Computed values

| Compound | Symmetry | Case | Method | Remark | Result | observed |
|---|---|---|---|---|---|---|
| VNb$_2$Ta$_4$ | P2$_1$/m | - | PET-OMat-S (machine-learned potential) | - | mean atomic volume 17.7 A^3/atom | - |
| Cu$_2$UBa$_2$S$_5$ | C2/m | neutral point defect Vac$_{\mathrm{Ba}}$, 30-atom cell | hybrid DFT (HSE06) | - | calculated width of the largest electronic gap close to E$_F$ 0.516 eV; calculated energy of the lowest unoccupied state relative to the highest occupied state 0.516 eV; total spin magnetic moment of the cell 4 Bohr magnetons; max. atomic spin moment m$_s$ 1.526 Bohr magnetons | - |
| MoTe$_2$ | P-6m2 | 2D slab, 1 layer | HISS+SOC | - | calculated E$_g$^dir 1.234 eV; directionally averaged hole effective mass (harmonic mean) 0.419 mₑ | bulk MoTe2 (P63/mmc): smallest direct gap 1.06 eV (spectroscopic ellipsometry) |
| Mo$_2$Ti$_2$C$_3$ | R-3m | neutral point defect Vac$_{\mathrm{Mo}}$, 28-atom cell, from the pure elements | DFT (r2SCAN) | - | formation energy E$_f$ 4.14 eV | - |
| CeMnNi4 intermetallic | F-43m, #216 | - | TASK | doubtful | electronic density of states near the Fermi level (within about 0.4 eV) 0.730 states/eV per atom; spin polarization P close to the Fermi level -53.33 %; max. atomic spin moment m$_s$ 4.208 Bohr magnetons | - |
| AlZn$_3$Pt$_4$Sr$_2$ | P-4m2 | point defect Cu$_{\mathrm{Pt}}$ (site 2 of 3), 25% Cu | PBEsol+SOC | - | electronic density of states near the Fermi level (within about 0.4 eV) 0.420 states/eV per atom | - |
| GaInTe (11-20) surface | P3m1 | 6.2 Å film | DFT (r2SCAN) | - | electronic density of states near the Fermi level (within about 0.2 eV) 0.160 states/eV per atom | - |
| BiInO$_2$ (10-10) surface | R-3m | 8.7 Å film | SevenNet-l3i5 (machine-learned potential) | - | surface formation energy 0.41 J/m² | - |
| Mg5Sc6Al | Cmmm | Sn substituting for Mg (next to 6 Mg and 8 Sc), 1 in 15 | DFT (LDA) | - | electronic density of states near the Fermi level (within about 0.4 eV) 0.968 states/eV per atom | - |
| Ta$_3$Ba$_2$NaO$_9$ | P-3m1 | neutral point defect Ta$_{\mathrm{i}}$, 30-atom cell, from the pure elements | SevenNet-0 (machine-learned potential) | - | formation energy E$_f$ 6.02 eV | - |
| WLuO$_4$Cl | P-1 | neutral point defect Vac$_{\mathrm{Lu}}$, 42-atom cell, from the pure elements | DFT-PBEsol | - | formation energy E$_f$ 12.64 eV | - |
| Mg4Ag3Ge | R-3m | - | SevenNet-l3i5 (machine-learned potential) | - | stiffness matrix element C44 8.78 GPa; Poisson's ratio ν$_H$ in the Hill approximation 0.431; isotropic aggregate V$_P$ 3.739 km/s; v$_t$ (polycrystal) 1.299 km/s; elastic Debye temperature θ$_D$ 165.2 K | - |
| Ga$_2$Ag$_3$Ca | P6/mmm | point defect Al$_{\mathrm{Ga}}$, 1 in 12 | DFT (LDA) | doubtful: it includes the strain energy of another functional's geometry | substitution energy E$_{sub}$ -0.11 eV | - |
| WP$_2$ (100) surface | Cmc2$_1$ | 6.3 Å film | HISS | doubtful | calculated E$_g$^dir 0.375 eV | - |
| FeTaB$_4$ (11-20) surface | P6/mmm | 9.3 Å film | hybrid DFT (HSE06) | doubtful: the cells may be in different spin or electronic states, so their differences needn't come from the stated change | work function 4.97 eV | - |
| Al$_6$Ga$_2$Ru | P31m | neutral point defect Vac$_{\mathrm{Al}}$ (13-fold site), 27-atom cell, from the pure elements | vdW-DF-cx | doubtful: it includes the strain energy of another functional's geometry | formation energy E$_f$ 0.74 eV | - |
| VYO$_4$ | I4$_1$/amd | point defect Pt$_{\mathrm{V}}$, 16.7% Pt | DFT-PBEsol | - | calculated energy of the lowest unoccupied state relative to the highest occupied state 0.449 eV | - |
| InAuPdY | F-43m | - | LDA (VWN) | - | calculated bandgap 0.00 eV | - |
| AuPd$_{14}$Zr | P4/mmm | neutral point defect Vac$_{\mathrm{Pd}}$ (site 1 of 5), 32-atom cell | HISS | - | electronic density of states near the Fermi level (within about 0.4 eV) 0.697 states/eV per atom | - |
| Nb6MoSn | Pm-3 | As substituting for Sn, 1 in 4 | r2SCAN+SOC | - | substitution energy E$_{sub}$ -0.69 eV | - |
| InZr$_2$N MAX phase | - | point defect P$_{\mathrm{N}}$, 1 in 8 | r2SCAN+SOC | - | electronic density of states near the Fermi level (within about 0.4 eV) 0.397 states/eV per atom | - |
| MgY3Ir2RhZn2 | Amm2 | - | r2SCAN+SOC | - | electronic density of states near the Fermi level (within about 0.4 eV) 0.476 states/eV per atom | - |
| Au4GaSnSb2 | I4/mmm | neutral Sb vacancy, 32-atom cell | r2SCAN+D3(BJ)+SOC | - | electronic density of states near the Fermi level (within about 0.4 eV) 0.426 states/eV per atom | - |
| InTlSe | - | (100)-cut slab, about 11 Å thick (on the ordered crystal's own axes), with Ag for the outermost Tl | vdW-DF2 | - | calculated bandgap 0.53 eV | - |